Compound, Space group, System, Theory, Remark, Result, experimental value
Li3Au8, C2/m, on the lattice of Pd3Au8, DFT (PBEsol), -, density of states N(E) averaged over approximately EF ± 0.4 eV 0.260 states/eV per atom, -
Sc2Ni3, Cmce, -, SevenNet-0 (machine-learned potential), -, "Hill shear modulus 28.24 GPa; Young's modulus (Voigt–Reuss–Hill average) 78.12 GPa; ν (Hill average) 0.383; longitudinal wave velocity of the polycrystalline aggregate 5.085 km s⁻¹; speed of sound (shear waves, polycrystal) 2.213 km s⁻¹; Debye characteristic temperature from elastic data 299.6 K", -
PdRuF6, R-3, -, PBEsol+DMFT, -, maximum long-time d-shell magnetic moment in the paramagnetic phase 1.876 Bohr magnetons; largest unscreened (instantaneous) d-shell local moment 2.083 Bohr magnetons, -
MgGeF6, P-31c, -, DFT (PBEsol), -, average volume per atom 11.6 Å³/atom, -
MgCd2Zn2O5, I-4m2, -0.8% biaxial strain in the (001) plane, MACE-MPA-0 (machine-learned potential), -, energy difference ΔE with respect to the unstrained lattice 0.456 meV per atom; average in-plane stress (σxx + σyy)/2 (tensile > 0) -0.650 GPa, -
HfTi2Zn2Al2, Cm, Cm order with 70% unlike pairs, r2SCAN meta-GGA, -, density 6.700 g/cm³; average nearest-neighbor distance 2.648 Å; a-axis length 8.360 Å; b 5.810 Å; c 9.598 Å; interaxial angle β in the conventional cell 102.6 degrees, -
SiC, P3m1, -, HSE06 hybrid DFT, -, calculated electronic band gap 2.66 eV, "SiC (4H polytype, P63mc): band gap = 3.26 eV"
Ca2ZrSnS6, P2_1/c, -0.8% biaxial strain in the (001) plane, DFT (PBEsol), -, average volume per atom 21.4 Å³/atom, -
PbHfS3, R3c, -, r2SCAN meta-GGA, doubtful, effective mass of electrons 0.43 m0, -
CuGa2PSe2, I-4m2, -, HSE06 hybrid DFT, -, photon energy at which the absorption coefficient reaches 10 μm⁻¹ 2.465 eV; 589 nm reflectivity 27.33 %; real part of the complex refractive index at 589 nm 3.173; optical extinction coefficient at a wavelength of 589 nm 0.223; real part of the complex refractive index at 193 nm 2.694; optical extinction coefficient at a wavelength of 193 nm 2.291, -
Hg3Zn3SSe5, P3m1, on the lattice of Hg3Cd3SSe5, HSE06 hybrid DFT, -, calculated electronic band gap 0.45 eV, -
RuPt4Ni3, I4/mmm, -, DFT-LDA, -, density of states N(E) averaged over approximately EF ± 0.2 eV 1.776 states/eV per atom; spin polarisation near the Fermi level -24.40 %; maximum local spin moment 0.389 Bohr magnetons, -
Bi3SbTe6, R-3m, R-3m order with 17% unlike pairs, r2SCAN+rVV10, -, average volume per atom 34.6 Å³/atom, -
Fe9Co2Mn, P4/mmm, -, PBEsol+SOC, -, net magnetization 2.32 Bohr magnetons per atom, -
Zn2In3MnS8, R-3m, -, HSE06 hybrid DFT, -, maximum local spin moment 4.194 Bohr magnetons, -
Ga2Te5, C2/m, -, r2SCAN meta-GGA, -, density of states N(E) averaged over approximately EF ± 0.2 eV 0.432 states/eV per atom, -